* CGe13Si2 (P3m1), +2% (0001) biaxial strain, out-of-plane dimension fixed: HSE06 computed E_gap 0.00 eV
* Fe5Si (C2/m), without spin polarization: LDA mean atomic volume 9.9 A^3/atom
* AgAlSe2 (silver aluminium diselenide) (P-4m2): PBEsol computed lowest direct bandgap 0.650 eV [measured: AgAlSe2 (I-42d): band gap 2.55 eV]
* IrRu3Ge4 (R3): PET-OMat-S (machine-learned potential) C44 44.87 GPa, Poisson's ratio (Voigt–Reuss–Hill average) 0.349, v_L (polycrystal) 4.580 km/s, v_t (polycrystal) 2.208 km/s, Θ_D (elastic) 300.9 K
* Ru4CuAl3 (R-3m): LAK average DOS within approximately ±0.2 eV of the Fermi level 0.942 states/eV per atom
* Fe5Sn2Si (Cmmm): PBEsol (remark: not the ground state) mean atomic volume 12.5 A^3/atom
* GeSc4Se7 (P-3m1), +0.75% strain applied along the [11-20] axis: HSE06 computed E_gap 1.65 eV
* XeF2 (xenon(II) fluoride) (I4/mmm), -1.5% strain applied along the [001] axis: LDA electron band mass 0.95 m0